Computed values

## AsSeCl (P3m1, No. 156), biaxially strained by +3% in the (0001) plane, cell otherwise fixed
r²SCAN+D4 results
calculated band gap: 1.21 eV

## RbAgO₂ (Pmmm, No. 47)
DFT-HSE06 results
calculated band gap: 2.38 eV

## Zn3CdO2Se2 (C2)
mTASK results
calculated band gap: 1.75 eV

## SrMgC₂O₆ (R-3, No. 148), +2% biaxial strain parallel to (0001)
DFT-HSE06 results
calculated band gap: 7.04 eV

## Ta₃WO₆ (R3, No. 146)
DFT-HSE06 results
calculated band gap: 0.00 eV

## Ru₂CuNi (Pmm2, No. 25)
DFT-HSE06 results
calculated band gap: 0.00 eV

## SrCaLi₂HfSe₅ (Cm, No. 8)
rev-vdW-DF2 results
calculated band gap: 0.68 eV

## SrLa2Hg3 (P4/mmm), +1.5% shear strain between [100] and [001]
PBEsol+D3(BJ) results
calculated band gap: 0.00 eV

## Zr₄Au (I4/mmm, No. 139)
DFT-PBEsol results
calculated band gap: 0.00 eV

## BaLaI₅ (C2/c, No. 15)
DFT-HSE06 results
calculated band gap: 3.26 eV

## NbW₄Mo (P-1, No. 2)
DFT-HSE06 results
calculated band gap: 0.00 eV

## Pd₂AgZn₆ (P-62m, No. 189)
DFT-HSE06 results
calculated band gap: 0.00 eV

## GaAl3N4 (R3m), at 8 GPa
DFT-PBEsol results
calculated band gap: 2.85 eV
lab value: Al0.75Ga0.25N (alloy, wurtzite, P63mc): band gap 5.25 eV (film, 300 K, deep-UV photoluminescence)

## ordered In₀.₅Al₀.₅P₀.₅As₀.₅ (R3m, No. 160), biaxially strained by +1% in the (0001) plane, cell otherwise fixed
PBEsol+D3(BJ) results
calculated band gap: 1.18 eV

## BaGaAlSe₄ (P4/nbm, No. 125), +1.5% biaxial strain parallel to (001)
r²SCANh results
calculated band gap: 3.01 eV

## ordered In₀.₇₅Al₀.₂₅As₀.₅Sb₀.₅ (Pmm2, No. 25), +3% strain applied along the [010] axis
DFT-r2SCAN results
remark: doubtful: the gap is so narrow that the bands may be crossed or inverted
calculated band gap: 0.12 eV

## NbMoCN (R3m, No. 160)
TPSS results
calculated band gap: 0.00 eV

## Ta₂O₅ (Cmmm, No. 65)
revPBE0 results
calculated band gap: 4.44 eV
lab value: Ta2O5 (phase not stated): band gap 4.1 eV (approximate value)

## ordered LiIn₀.₅Al₀.₅Se₀.₅S₁.₅ (P1, No. 1), -0.8% biaxial strain parallel to (001)
DFT-PBEsol results
calculated band gap: 2.64 eV

## B₃P₂Bi (P3m1, No. 156)
DFT-HSE06 results
calculated band gap: 0.00 eV

## RhIn (R-3m)
optB88-vdW results
calculated band gap: 0.00 eV

## hcp In, relaxed from Cmcm
DFT-r2SCAN results
calculated band gap: 0.00 eV
lab value: In (phase not stated): band gap 0 eV (a metal, no gap)

## CaScCu₂Al₂ (P-3m1, No. 164)
HSE12 results
calculated band gap: 0.00 eV

## NaBaSrO₆I (R3, No. 146)
DFT-HSE06 results
calculated band gap: 4.07 eV

## ordered In₀.₂₅Al₀.₇₅P₀.₂₅As₀.₇₅ (Pmm2, No. 25), P = 2 GPa
HSE12s results
calculated band gap: 1.85 eV

## NaMg₂Cd₂P₃ (R-3m, No. 166)
DFT-HSE06 results
calculated band gap: 1.38 eV

## Pt₂P₃N (P2₁, No. 4)
r²SCAN0 results
calculated band gap: 1.48 eV

## InGaB₃Sb₅ (Cm, No. 8)
DFT-r2SCAN results
calculated band gap: 0.00 eV

## GdInO3 (R-3c)
LDA+U results
calculated band gap: 2.65 eV

## Ti₃Pt₃Sn₂Si (P3m1, No. 156)
DFT (LDA) results
calculated band gap: 0.76 eV

## ordered Mg₀.₅Cd₀.₅GeAs₂ (I-4, No. 82), +1% strain applied along the [100] axis
BLYP results
calculated band gap: 0.18 eV

## ScNbO₄ (C2/m, No. 12), +2.4% biaxial strain parallel to (001)
evGW0@r²SCAN results
calculated band gap: 5.39 eV
lab value: unstrained ScNbO4 (monoclinic wolframite-type, P2/c): band gap 4.8 eV (powder, UV-vis diffuse reflectance)